Task: estimate the r²SCAN result for MnSi2 in Cmce.
Answer: calculated bandgap energy 0.00 eV

Q: What does G0W0 with spin-orbit coupling give for Zn3Be8GaTe12 in P1?
A: The calculated bandgap energy is 1.28 eV.

Q: What does GW (G₀W₀@r2SCAN) give for Cd2TeSe in R3m (start: r²SCAN)?
A: The calculated bandgap energy is 1.30 eV.

Task: estimate the r2SCANh result for GeAs in C2/c.
Answer: calculated bandgap energy 1.80 eV
In experiments on GeAs (monoclinic layered, C2/m), the band gap is 0.8 eV (single crystal, 77 K, scanning tunnelling spectroscopy).

Q: What does HSE06 give for HgZnTe2 in I-42d?
A: The calculated bandgap energy is 1.03 eV.

Task: estimate the G0W0 with spin-orbit coupling result for Ca3Sn2O7 in Cmc21.
Answer: calculated bandgap energy 5.16 eV

Task: estimate the HSE06 result for Cu4Mo5O17 in P-1.
Answer: calculated bandgap energy 1.67 eV

Task: estimate the r2SCAN+rVV10 result for Li6Bi8O22(O2) in P-1.
Answer: calculated bandgap energy 1.02 eV

Q: What does HSE06 give for LiZr2Sn3TaO13 in P21?
A: The calculated bandgap energy is 5.34 eV.

Task: estimate the HSE06+D3 result for W3MoS8 in P-6m2.
Answer: calculated bandgap energy 1.24 eV
In the lab, Mo0.25W0.75S2 (alloy, P63/mmc) shows a band gap of 2.27 eV (1 layer, 300 K, scanning tunnelling spectroscopy).

Q: What does HSE06 give for Ni6Zn3Al2Ge3 in Ia-3?
A: The calculated bandgap energy is 0.00 eV.

Task: estimate the HSE06 result for ZnSnP2 in C2.
Answer: calculated bandgap energy 1.19 eV
In the lab, ZnSnP2 (I-42d) shows a band gap of 1.66 eV.

Task: estimate the HSE06 result for CsMgScSe3 in Cmcm.
Answer: calculated bandgap energy 2.79 eV

Task: estimate the r²SCAN result for FeCo2Ni2 in P4/mmm.
Answer: calculated bandgap energy 0.00 eV

Q: What does r2SCAN+rVV10 give for NaSc2Ta2N5 in R-3m?
A: The calculated bandgap energy is 0.00 eV.

Task: estimate the r²SCAN result for ReSi2 in I4/mmm.
Answer: calculated bandgap energy 0.00 eV
In the lab, ReSi2 (phase not stated) shows a band gap of 0.12 eV.

Task: estimate the HSE06 result for SrAlSbO in P63mc.
Answer: calculated bandgap energy 2.11 eV

Task: estimate the G0W0 with spin-orbit coupling result for RbKLa2S4 in Pnma.
Answer: calculated bandgap energy 4.11 eV

Q: What does HSE06 give for Ta4Bi2P3 in P63/mmc?
A: The calculated bandgap energy is 0.00 eV.

Task: estimate the HSE06 result for wurtzite BAs in P63mc.
Answer: calculated bandgap energy 1.76 eV
In experiments on BAs (cubic (zinc blende), F-43m), the band gap is 1.82 eV (single crystal, 300 K, UV-visible absorption).

Task: estimate the HSE06 result for VO2F in Cc.
Answer: calculated bandgap energy 3.47 eV

Q: What does r²SCAN give for Y5Ru3 in P4/ncc?
A: The calculated bandgap energy is 0.00 eV.

Q: What does r²SCAN give for AgPdO2 in Pmmm?
A: The calculated bandgap energy is 0.00 eV.

Q: What does HSE06 give for Th2TeSe3 in Pmn21?
A: The calculated bandgap energy is 0.64 eV.